Simulation summary

tungsten dioxide (WO2) (space group P21/c, #14) was studied in revTPSS (remark: doubtful: it includes the strain energy of another functional's geometry), where its E_f equals -1.54 eV/atom. Experimentally, WO2 (P21/c) has a formation enthalpy of -589.9 kJ/mol.
Within GGA-PBEsol, SrMgHfTiO6 (space group Pmm2, #25) is found to have an average distance between Mg and its 12 nearest neighbours of 2.705 Å.
Within r2SCAN+D3(BJ), the zincblende mercuric selenide(110) surface (space group F-43m, #216) (film 6.6 angstroms in thickness) is found to have a CBM depth below vacuum of 4.53 eV.
In3GaSe4 (space group P3m1, #156) was studied in PBE+D3(BJ), where its a-axis length equals 3.963 Å and its unit-cell edge length c equals 16.60 Å.
The (11-20) surface of InGaAl2Sb4 (space group R3m) (11.0 Å film) was studied in GGA-PBEsol, where its CBM depth below vacuum equals 4.22 eV.
The (110) facet of diamond (carbon) (hydrogen-terminated film, 3.8 Å thick) was studied in HSE06@PBE, where its calculated lowest direct bandgap equals 3.581 eV. Experiment gives bulk C (diamond, Fd-3m) a smallest direct gap of 7.02 eV (single crystal, 295 K, type IIb, optical).
the ZrNb(001) surface (space group P21/m, #11) (film 11.3 angstroms in thickness) was studied in GGA-PBEsol, where its density of electronic states g(E) within roughly 0.2 eV on either side of the Fermi level equals 1.354 states/eV per atom.
Sb4Se3S3 (space group Pmn21, #31) was studied in PBE+D3(BJ), where its electron effective mass m* equals 0.46 m_0.
A neutral N vacancy (V_N) (site 3 of 4) in InGa3N4 (space group P3m1, #156) (pure-element reservoirs, 32-atom supercell) was studied in SevenNet-0 (machine-learned potential), where its formation enthalpy equals 2.97 eV.
Within GGA-PBEsol, the TaWN2(11-20) surface (space group P-6m2, #187) (film 7.2 angstroms in thickness) is found to have a mean distance to the closest neighbouring atom of 2.107 Å, a height difference between the highest and lowest nuclei in the film of 5.667 Å and a separation of the closest pair of atoms of 2.020 Å.
Within GGA-PBEsol, MgZn3Cd6In6 (space group P1) is found to have a V/N of 21.6 Å³ per atom.
the theta-aluminium oxide(001) surface (space group C2/m, #12) (film 5.5 angstroms in thickness) was studied in LDA, where its CBM depth below vacuum equals 3.96 eV. When Al2O3 (phase not stated) is measured, the electron affinity is 1 eV.
CaF2-type cobalt disilicide was studied in r²SCAN, where its density of electronic states g(E) within roughly 0.2 eV on either side of the Fermi level equals 0.321 states/eV per atom and its mean Fermi speed equals 7.859 10⁵ m/s.
Co on the Cr site (Co_Cr) in iron chromium sulfide (FeCr2S4) (space group I41/amd, #141) (site fraction 1/8) was studied in r²SCAN, where its density of electronic states g(E) within roughly 0.4 eV on either side of the Fermi level equals 0.340 states/eV per atom, its spin polarization near the Fermi level equals 93.98 %, its total spin magnetic moment of the cell equals 5.002 μB and its maximum spin magnetic moment on a single atom equals 3.089 μB.
Cd on the In site (Cd_In) in HgIn2 (space group I4/mmm, #139) (with 10% cadmium) was studied in GGA-PBEsol, where its density of electronic states g(E) within roughly 0.4 eV on either side of the Fermi level equals 0.410 states/eV per atom.
Within GGA-PBE, neutral antisite S on the Se sublattice (S_Se) in LiCrSSe (space group R3m, #160) (28-atom supercell) is found to have a mean radial displacement of the defect's first coordination shell (positive outward) of -0.068 Å and a displacement d_max of the most displaced host atom of 0.091 Å.